DFT results

K3TeSeSBr in Pm was studied in r²SCAN, where its calculated Eg (direct) equals 1.28 eV.
IrO₆Sc₂ in P4₂/mnm, tetragonal was studied in HSE, where its calculated Eg (direct) equals 1.58 eV.
Within HSE, Au2InGaTe4 in I-4 is found to have a calculated Eg (direct) of 1.61 eV.
MgNiO₃ in R3̄, rhombohedral was studied in HSE, where its calculated Eg (direct) equals 3.20 eV.
Within r2SCANh, O₆TaTiY in P3̄, trigonal is found to have a calculated Eg (direct) of 4.87 eV, a calculated band gap in the presence of spin-orbit coupling of 4.83 eV, a ρ of 6.18 g/cm^3 and an energy relative to competing phases of 33 meV/atom.
Within HSE, AlCuHg₂Se₄ in I4̄2m, tetragonal is found to have a calculated Eg (direct) of 0.90 eV, a ρ of 6.58 g/cm^3 and an energy relative to competing phases of 14 meV/atom.
Within HSE, HfO₈W₂ in C2/c, monoclinic is found to have a calculated Eg (direct) of 4.49 eV, a ρ of 6.15 g/cm^3 and an energy relative to competing phases of 35 meV/atom.
β-O₈P₂Zn₃ was studied in r2SCANh, where its calculated Eg (direct) equals 5.04 eV and its ρ equals 4.40 g/cm^3. Measurements on O8P2Zn3 (monoclinic) find a density of 4 g/cm³ (288 K).
Within HSE, BN in Pm, monoclinic is found to have a calculated Eg (direct) of 2.11 eV, a ρ of 1.90 g/cm^3 and an energy relative to competing phases of 32 meV/atom. When BN (amorphous) is measured, the density is 2.28 g/cm³ (296 K). When BN (hexagonal (layered), P63/mmc) is measured, the smallest direct gap is 6.42 eV (film, 300 K, photocurrent excitation spectroscopy).
Within HSE, O₆PoTi₂ in C2, monoclinic is found to have a calculated Eg (direct) of 3.60 eV, a calculated band gap in the presence of spin-orbit coupling of 2.47 eV, a ρ of 5.91 g/cm^3 and an energy relative to competing phases of 6 meV/atom.
Within r2SCAN+rVV10, RbTlGa2Te3 in C2/m is found to have a calculated Eg (direct) of 1.21 eV.
Within HSE, NaNbO₅Si in P2₁/c, monoclinic is found to have a calculated Eg (direct) of 5.02 eV and a calculated band gap in the presence of spin-orbit coupling of 5.01 eV.
Within HSE, O₇Rh₂Th₂ in Fd3̄m, cubic is found to have a calculated Eg (direct) of 3.27 eV, a ρ of 9.22 g/cm^3 and an energy relative to competing phases of 159 meV/atom.
HfO₆Se₂ in P3̄, trigonal was studied in r2SCAN+rVV10, where its calculated Eg (direct) equals 4.73 eV.
Within HSE, ordered CdSb₀.₇₅As₀.₂₅ in P2₁, monoclinic is found to have a calculated Eg (direct) of 0.47 eV.
Within HSE, alpha-Hg₂MoO₄ is found to have a calculated Eg (direct) of 3.07 eV, a calculated band gap in the presence of spin-orbit coupling of 2.93 eV, a ρ of 7.87 g/cm^3 and an energy relative to competing phases of 24 meV/atom.
Within HSE06+D3, RaS₂SeSn in Pnma, orthorhombic is found to have a calculated Eg (direct) of 1.76 eV, a calculated band gap in the presence of spin-orbit coupling of 1.50 eV, a ρ of 6.39 g/cm^3 and an energy relative to competing phases of -4 meV/atom.
LuHO in F-43m was studied in HSE, where its calculated Eg (direct) equals 5.61 eV and its calculated band gap in the presence of spin-orbit coupling equals 5.03 eV.
Within HSE, O₆SnSrTi₂ in Amm2, orthorhombic is found to have a calculated Eg (direct) of 2.80 eV.
Within HSE, O₄SeZn in I4̄, tetragonal is found to have a calculated Eg (direct) of 5.77 eV and a calculated band gap in the presence of spin-orbit coupling of 5.31 eV.
Within HSE, AlTaO4 in Cmmm is found to have a calculated Eg (direct) of 3.49 eV.
BiFS in P4/nmm, tetragonal was studied in GGA-PBEsol, where its calculated Eg (direct) equals 1.69 eV.
Within HSE, ordered ZnTe₀.₅Se₀.₅ in P4̄m2, tetragonal is found to have a calculated Eg (direct) of 1.99 eV and a calculated band gap in the presence of spin-orbit coupling of 1.73 eV. In experiments on ZnTe0.5Se0.5 (alloy, F-43m), the band gap is 2.3 eV.
Ni2In-type CaF2 in P63/mmc was studied in HSE, where its calculated Eg (direct) equals 8.32 eV. When CaF2 (fluorite, Fm-3m) is measured, the smallest direct gap is 11.7 eV (single crystal, Γ15-Γ1 interband transition, above exciton peak, reflection spectra).
Within r²SCAN, K8Pd6Se13 in R-3m is found to have a calculated Eg (direct) of 0.87 eV.
Sr8Be2GeSi5B4O28 in P1 was studied in HSE, where its calculated Eg (direct) equals 6.62 eV.
AgAuCu₂Dy₄Se₆Sr₄Te₆ in Pm, monoclinic was studied in HSE (remark: 4f levels left out), where its calculated Eg (direct) equals 1.27 eV.
Within HSE, AsB₂O₈V in P4̄, tetragonal is found to have a calculated Eg (direct) of 4.71 eV.
Within HSE, F₃NO in Cc, monoclinic is found to have a calculated Eg (direct) of 7.64 eV.
Within HSEsol, GeS in P6₃mc, hexagonal is found to have a calculated Eg (direct) of 2.95 eV, a calculated band gap in the presence of spin-orbit coupling of 2.53 eV, a ρ of 3.06 g/cm^3 and an energy relative to competing phases of 122 meV/atom. When GeS (Pnma) is measured, the smallest direct gap is 1.6 eV (single crystal, room-temperature absorption) and the band gap is 1.8 eV (300 K). When GeS (amorphous) is measured, the density is 3.31 g/cm³ (red-brown form, specific gravity).
Cu2BeSnTe4 in I-4 was studied in HSE06+D3, where its calculated Eg (direct) equals 1.20 eV, its ρ equals 6.17 g/cm^3 and its energy relative to competing phases equals -1 meV/atom.
Within HSE, YAg2Zn2GaTe2O12 in I41/acd is found to have a calculated Eg (direct) of 2.23 eV.